{"formula": "HgGeMoBr6", "sg": "P-1", "xc": "r2SCAN+rVV10", "volume [Å³/atom]": 30}
{"formula": "YZr4O9", "sg": "P1", "xc": "r2SCAN meta-GGA", "volume [Å³/atom]": 12}
{"formula": "As2TeS2", "sg": "P2_1/c, no. 14", "xc": "r2SCAN+rVV10", "volume [Å³/atom]": 27}
{"formula": "Ca3Co2O5", "sg": "P-3m1, no. 164", "xc": "r2SCAN+U", "volume [Å³/atom]": 12}
{"formula": "TmCrGe", "sg": "P-62m, no. 189", "xc": "r2SCAN meta-GGA", "volume [Å³/atom]": 20}
{"formula": "In3C2F", "sg": "P-1", "xc": "r2SCAN meta-GGA", "volume [Å³/atom]": 19}
{"formula": "CoAlB", "sg": "P-62m, no. 189", "xc": "r2SCAN meta-GGA", "volume [Å³/atom]": 9}
{"formula": "Mn2MoO6", "sg": "C2/c, no. 15", "xc": "r2SCAN+U", "volume [Å³/atom]": 12}
{"formula": "NiFeHfO5", "sg": "P-1, no. 2", "xc": "r2SCAN+U", "volume [Å³/atom]": 12}
{"formula": "PdHf2O5", "sg": "P-1, no. 2", "xc": "r2SCAN meta-GGA", "volume [Å³/atom]": 12}
{"formula": "CuGaMoO5", "sg": "Pbca, no. 61", "xc": "r2SCAN meta-GGA", "volume [Å³/atom]": 11}
{"formula": "Ti2RuO5", "sg": "Pmn21", "xc": "r2SCAN+U", "volume [Å³/atom]": 11}
{"formula": "Co2MnSi", "sg": "Imm2, no. 44", "experiment": "Co2MnSi (Fm-3m): volume = 11.09 Å³/atom (diffraction)", "xc": "r2SCAN meta-GGA", "volume [Å³/atom]": 11}
{"formula": "Mn3CuAl2Ge2", "sg": "P-4m2, no. 115", "xc": "r2SCAN meta-GGA", "volume [Å³/atom]": 14}
{"formula": "ordered FeGa0.25Al0.75", "sg": "Im-3m, no. 229", "xc": "GGA-PBEsol", "volume [Å³/atom]": 12}
{"formula": "Co2CuGe3", "sg": "Pnma, no. 62", "xc": "r2SCAN meta-GGA", "volume [Å³/atom]": 13}
{"formula": "NiCoMnMo4B7N7SeS7Br3Cl3", "sg": "P3, no. 143", "xc": "r2SCAN+rVV10", "volume [Å³/atom]": 16}
{"formula": "LiMgAlIrO6", "sg": "C2", "xc": "r2SCAN meta-GGA", "volume [Å³/atom]": 11}
{"formula": "RuB3", "sg": "Pmmn, no. 59", "xc": "r2SCAN meta-GGA", "volume [Å³/atom]": 8}
{"formula": "Al2GeSiTe6", "sg": "R3", "xc": "r2SCAN+rVV10", "volume [Å³/atom]": 29}
{"formula": "Zr2B2N", "sg": "R-3m, no. 166", "xc": "r2SCAN meta-GGA", "volume [Å³/atom]": 11}
{"formula": "NiTiO3", "sg": "R3c, no. 161", "experiment": "NiTiO3 (R-3): volume = 10.08 Å³/atom (diffraction)", "xc": "r2SCAN+U", "volume [Å³/atom]": 10}
{"formula": "MnSc2HfSe6", "sg": "Fdd2, no. 43", "xc": "r2SCAN+rVV10", "volume [Å³/atom]": 24}
{"formula": "Mg3InN3", "sg": "P-31m, no. 162", "xc": "r2SCAN meta-GGA", "volume [Å³/atom]": 13}
{"formula": "La2MgNiO5", "sg": "P2_1/m, no. 11", "xc": "r2SCAN+U", "volume [Å³/atom]": 13}
{"formula": "Ga4O3", "sg": "R-3m", "xc": "r2SCAN meta-GGA", "volume [Å³/atom]": 15}
{"formula": "BeW2N4", "sg": "R3m, no. 160", "xc": "r2SCAN meta-GGA", "volume [Å³/atom]": 9}
{"formula": "AuRhGe2S6", "sg": "R-3m, no. 166", "xc": "r2SCAN+rVV10", "volume [Å³/atom]": 20}
{"formula": "Sm2Co2Si2B", "sg": "C2/m, no. 12", "xc": "r2SCAN meta-GGA", "volume [Å³/atom]": 16}
{"formula": "D019 ZrNi3", "sg": "P6_3/mmc, no. 194", "experiment": "volume = 13.27 Å³/atom (diffraction)", "xc": "BEEF-vdW", "volume [Å³/atom]": 13}
{"formula": "PtO2(NO2)(NO3)", "sg": "P4_2, no. 77", "xc": "r2SCAN+rVV10", "volume [Å³/atom]": 13}
{"formula": "AlRhS3", "sg": "R3c, no. 161", "xc": "r2SCAN+rVV10", "volume [Å³/atom]": 17}